1. monoclinic HfZrV10 in #12, (001) biaxial strain, ε = +1.6%: r2SCAN+SOC D(E) averaged from about 0.4 eV below to about 0.4 eV above EF 1.554 states/eV per atom
2. trigonal Hf2ZrCN2 in #156, uniaxial strain ∥ [11-20]: +3%, transverse dimensions constant: SevenNet-l3i5 (machine-learned potential) (remark: without LO-TO splitting) highest Γ-point phonon frequency 531 cm^-1
3. trigonal Mg3ZnO4 in #156, under uniaxial strain of +2% in the [0001] direction: DFT-HSE06 calculated lowest direct bandgap 3.663 eV
4. tetragonal YScAg2 in #123, keeping the YScCu2 lattice: DFT-PBEsol D(E) averaged from about 0.2 eV below to about 0.2 eV above EF 0.799 states/eV per atom, average Fermi velocity 4.069 10⁵ m/s, directionally averaged bare plasma frequency 4.974 eV, ωp (basal plane) 5.243 eV, Drude plasma frequency for light polarized along c 4.386 eV, direction-averaged ρλ 10.68 10⁻¹⁶ Ω m²
5. monoclinic AlB2AsPSb in #8: DFT-r2SCAN cell volume per atom 17.5 Å³ per atom
6. Ba3OSe2 in P-3m1: DFT-HSE06 calculated Eg 2.74 eV
7. tetragonal LiBeP in #129: DFT-PBEsol directionally averaged hole effective mass (harmonic mean) 0.354 m0
8. monoclinic Mg2Si2Bi3Sb in #5: DFT-r2SCAN ΔHf 0.05 eV per atom
9. orthorhombic Ta5TiN6 in #44: DFT-r2SCAN calculated Eg 0.00 eV
10. tetragonal lithium aluminum iodide in #82: DFT-PBEsol lowest Γ-point phonon frequency excluding acoustic modes (imaginary reported as negative) 28.44 cm^-1
11. monoclinic Na2AcYTe2S2 in #10: rVV10 (remark: doubtful) directionally averaged hole effective mass (harmonic mean) 0.537 m0
12. monoclinic Nb2Cu in #11: DFT-r2SCAN density 8.713 g/cm^3, mean NN distance 2.681 angstrom, a 2.693 angstrom, b lattice parameter 4.501 angstrom, lattice constant c 7.867 angstrom, β (conventional cell) 94.50 degrees
13. ScHfRuFe in F-43m: MACE-MPA-0 (machine-learned potential) ΔHf -0.46 eV per atom
14. tetragonal La2AgAl7 in #115: rev-vdW-DF2 ΔHf -0.42 eV per atom
15. AgPbBr3 in Pm: HSEsol calculated Eg 3.26 eV
16. dhcp Pd in P63/mmc: MEAM (force field) cell volume per atom 14.7 Å³ per atom; vs observed: Pd (Fm-3m): volume = 14.75 Å³/atom (diffraction)
17. orthorhombic MgPd2Zn in #65: r2SCAN+SOC D(E) averaged from about 0.2 eV below to about 0.2 eV above EF 0.274 states/eV per atom, average Fermi velocity 8.573 10⁵ m/s
18. hexagonal barium monoselenide in #194: evGW0@PBEsol calculated Eg 2.93 eV; vs observed: BaSe (NaCl type, Fm-3m): band gap = 3.42 eV (single crystal, 2 K, indirect, X conduction band to Gamma valence band)
19. hexagonal CsPbSb in #186: DFT-HSE06 calculated Eg 0.71 eV
20. NiAs-type titanium(II) selenide, (11-20) biaxial strain, ε = -2%: PET-MAD-S 1.6 (machine-learned potential) lowest Γ-point phonon frequency excluding acoustic modes (imaginary reported as negative) 178.8 cm^-1
21. monoclinic Cs4Cu4Te3Se in #8: DFT-HSE06 Se–neighbour distance averaged over the 2 closest atoms 2.284 angstrom, Te–neighbour distance averaged over the 2 closest atoms 2.457 angstrom
22. trigonal Mg3Cd3Se2Te4 in #156: DFT-r2SCAN ΔHf -0.91 eV per atom
23. tetragonal BaYSe2F in #123: DFT-r2SCAN calculated lowest direct bandgap 2.237 eV
24. Ti3N2 in R-3m, on the lattice of Hf3N2: DFT-r2SCAN lowest Γ-point phonon frequency excluding acoustic modes (imaginary reported as negative) 115.1 cm^-1